According to DFT-r2SCAN, KRb₅Cu₂Br₄ [#12] has a shear modulus (Hill average) of 6.20 GPa, a Young's modulus (Hill average) of 15.82 GPa, a Poisson's ratio (Hill average) of 0.276, a longitudinal speed of sound in a polycrystal of 2.561 km/s and a transverse speed of sound in a polycrystal of 1.424 km/s.

At the EAM (force field) level, CoAg₇ [#139] shows a shear modulus (Hill average) of 38.87 GPa, a Young's modulus (Hill average) of 104.8 GPa, a Poisson's ratio (Hill average) of 0.347, a longitudinal speed of sound in a polycrystal of 4.012 km/s, a transverse speed of sound in a polycrystal of 1.940 km/s and an elastic Debye temperature of 255.7 K.

According to PET-OMat-S (machine-learned potential), CaIr2In7 [I4/mmm] has a shear modulus (Hill average) of 24.74 GPa, a Young's modulus (Hill average) of 65.82 GPa, an elastic constant C11 of 103.2 GPa, an elastic constant C12 of 43.07 GPa, an elastic constant C13 of 48.19 GPa and an elastic constant C33 of 95.92 GPa.

According to PET-OMAD-S (machine-learned potential), cadmium germanium arsenide (CdGeAs₂) [#38] has a shear modulus (Hill average) of 14.97 GPa, a Young's modulus (Hill average) of 41.11 GPa, a Poisson's ratio (Hill average) of 0.373, a longitudinal speed of sound in a polycrystal of 3.689 km/s, a transverse speed of sound in a polycrystal of 1.660 km/s and an elastic Debye temperature of 189.2 K. Experiment gives CdGeAs2 (I-42d) a shear modulus of 29.5 GPa, a Young's modulus of 74 GPa, a Poisson's ratio of 0.32 and a longitudinal speed of sound of 3.78 km/s. Experiment gives CdGeAs2 (chalcopyrite, I-42d) a Debye temperature of 240.9 K (calorimetric, extrapolated to 0 K).

According to DFT-PBEsol, HfPtO4 [Cmmm] has a shear modulus (Hill average) of 86.45 GPa, a Young's modulus (Hill average) of 232.1 GPa, a Poisson's ratio (Hill average) of 0.343, a longitudinal speed of sound in a polycrystal of 5.882 km/s and a transverse speed of sound in a polycrystal of 2.879 km/s.

At the DFT-PBEsol level, Sr4GeSeCl2 [P2/m] shows a shear modulus (Hill average) of 16.62 GPa, a Young's modulus (Hill average) of 41.29 GPa, a Poisson's ratio (Hill average) of 0.242, a longitudinal speed of sound in a polycrystal of 3.528 km/s, a transverse speed of sound in a polycrystal of 2.058 km/s and an elastic Debye temperature of 218.0 K.

At the PET-OMat-S+D3(BJ) (machine-learned potential) level, Y₂ScInN₄ [#12] shows a shear modulus (Hill average) of 106.1 GPa, a Young's modulus (Hill average) of 263.0 GPa, a Poisson's ratio (Hill average) of 0.239, a longitudinal speed of sound in a polycrystal of 7.066 km/s, a transverse speed of sound in a polycrystal of 4.136 km/s and an elastic Debye temperature of 578.1 K.

At the DFT-PBEsol level, LaHfSbO₆ [#149] shows a shear modulus (Hill average) of 55.35 GPa, a Young's modulus (Hill average) of 146.4 GPa, an elastic constant C11 of 256.3 GPa, an elastic constant C12 of 129.5 GPa and an elastic constant C13 of 96.02 GPa.

At the PET-OMat-S (machine-learned potential) level, Cd₃Hg₂STe₄ [#160] shows a shear modulus (Hill average) of 13.86 GPa, a Young's modulus (Hill average) of 36.87 GPa, an elastic constant C11 of 58.59 GPa, an elastic constant C12 of 26.34 GPa, an elastic constant C13 of 23.34 GPa and an elastic constant C33 of 62.53 GPa.

At the SevenNet-l3i5 (machine-learned potential) level, ZrNb₂Mn [#123] shows a shear modulus (Hill average) of 28.11 GPa, a Young's modulus (Hill average) of 79.03 GPa, an elastic constant C11 of 187.6 GPa, an elastic constant C12 of 110.2 GPa, an elastic constant C13 of 121.9 GPa and an elastic constant C33 of 172.0 GPa.

According to DFT-PBEsol, Cs₂NaYbI₆ [#225] (remark: 4f levels left out) has a shear modulus (Hill average) of 7.20 GPa, a Young's modulus (Hill average) of 18.52 GPa, an elastic constant C11 of 29.94 GPa, an elastic constant C12 of 6.64 GPa and an elastic constant C44 of 5.16 GPa.

According to PET-OMat-S (machine-learned potential), SnWS₄ [#51] has a shear modulus (Hill average) of 15.43 GPa, a Young's modulus (Hill average) of 40.91 GPa, a Poisson's ratio (Hill average) of 0.325, a longitudinal speed of sound in a polycrystal of 3.294 km/s, a transverse speed of sound in a polycrystal of 1.676 km/s and an elastic Debye temperature of 200.5 K.

According to MACE-MPA-0 (machine-learned potential), TaPt₂Al₅ [#139] has a shear modulus (Hill average) of 63.63 GPa, a Young's modulus (Hill average) of 166.6 GPa, an elastic constant C11 of 197.8 GPa, an elastic constant C12 of 95.68 GPa, an elastic constant C13 of 115.8 GPa and an elastic constant C33 of 291.9 GPa.

At the MACE-MPA-0 (machine-learned potential) level, Co₆In₅Al [#65] shows a shear modulus (Hill average) of 61.47 GPa, a Young's modulus (Hill average) of 159.7 GPa, a Poisson's ratio (Hill average) of 0.299, a longitudinal speed of sound in a polycrystal of 4.883 km/s, a transverse speed of sound in a polycrystal of 2.616 km/s and an elastic Debye temperature of 355.0 K.

According to r²SCAN+D3(BJ), wurtzite CdSe [P63mc] has a shear modulus (Hill average) of 14.36 GPa, a Young's modulus (Hill average) of 39.59 GPa, an energy relative to the NiAs type structure of -103.4 meV/atom, a Poisson's ratio (Hill average) of 0.378 and a longitudinal speed of sound in a polycrystal of 3.624 km/s. Experiment gives it a shear modulus of 15.3 GPa, a Young's modulus of 50 GPa, a Poisson's ratio of 0.38 (polycrystal, 295 K, from pulse-echo speeds of sound) and a longitudinal speed of sound of 3.86 km/s (single crystal, 300 K, piezoelectrically active mode).

At the PET-OMat-S (machine-learned potential) level, Pd₂Co₃Pt₂Ni [#119] shows a shear modulus (Hill average) of 87.91 GPa, a Young's modulus (Hill average) of 223.3 GPa, an elastic constant C11 of 243.7 GPa, an elastic constant C12 of 128.8 GPa, an elastic constant C13 of 120.7 GPa and an elastic constant C33 of 230.1 GPa.

At the DFT-r2SCAN level, FeCo₂InN [#123] (remark: doubtful) shows a shear modulus (Hill average) of 93.66 GPa, a Young's modulus (Hill average) of 243.3 GPa, an elastic constant C11 of 324.6 GPa, an elastic constant C12 of 146.1 GPa, an elastic constant C13 of 119.7 GPa and an elastic constant C33 of 398.2 GPa.

At the PET-MAD-S 1.6 (machine-learned potential) level, RbLiHfF₆ [#149] (lattice parameters set to RbLiTiF₆ values) shows a shear modulus (Hill average) of 14.58 GPa, a Young's modulus (Hill average) of 39.25 GPa, an elastic constant C11 of 66.35 GPa, an elastic constant C12 of 35.34 GPa, an elastic constant C13 of 31.78 GPa and an elastic constant C33 of 54.10 GPa.

According to MACE-MPA-0 (machine-learned potential), Sc₅TiRu₈In₂ [#10] has a shear modulus (Hill average) of 66.14 GPa, a Young's modulus (Hill average) of 172.4 GPa, a Poisson's ratio (Hill average) of 0.303, a longitudinal speed of sound in a polycrystal of 5.314 km/s, a transverse speed of sound in a polycrystal of 2.825 km/s and an elastic Debye temperature of 369.8 K.

According to MACE-MPA-0 (machine-learned potential), Mn2Se3 [P21/m] has a shear modulus (Hill average) of 19.13 GPa, a Young's modulus (Hill average) of 48.72 GPa, a Poisson's ratio (Hill average) of 0.274, a longitudinal speed of sound in a polycrystal of 3.352 km/s, a transverse speed of sound in a polycrystal of 1.872 km/s and an elastic Debye temperature of 224.5 K.

At the PET-OMat-S (machine-learned potential) level, MgHg₂Zn₂Se₅ [#160] (lattice parameters set to CdHg₂Zn₂Se₅ values) shows a shear modulus (Hill average) of 17.66 GPa, a Young's modulus (Hill average) of 46.47 GPa, an elastic constant C11 of 65.61 GPa, an elastic constant C12 of 30.66 GPa, an elastic constant C13 of 27.25 GPa and an elastic constant C33 of 77.96 GPa.

At the PET-MAD-S 1.6 (machine-learned potential) level, NaIn₃As₂Se₂ [#115] shows a shear modulus (Hill average) of 12.37 GPa, a Young's modulus (Hill average) of 33.67 GPa, an elastic constant C11 of 74.00 GPa, an elastic constant C12 of 16.78 GPa, an elastic constant C13 of 31.01 GPa and an elastic constant C33 of 56.12 GPa.

According to MACE-MPA-0 (machine-learned potential), LaPd6Pb [P4/mmm] has a shear modulus (Hill average) of 41.53 GPa, a Young's modulus (Hill average) of 111.5 GPa, an elastic constant C11 of 165.6 GPa, an elastic constant C12 of 92.60 GPa, an elastic constant C13 of 96.65 GPa and an elastic constant C33 of 157.7 GPa.

At the MACE-MPA-0 (machine-learned potential) level, Mn₄FePtCo₄ [#99] shows a shear modulus (Hill average) of 77.67 GPa, a Young's modulus (Hill average) of 199.7 GPa, an elastic constant C11 of 221.9 GPa, an elastic constant C12 of 101.5 GPa, an elastic constant C13 of 140.9 GPa and an elastic constant C33 of 187.8 GPa.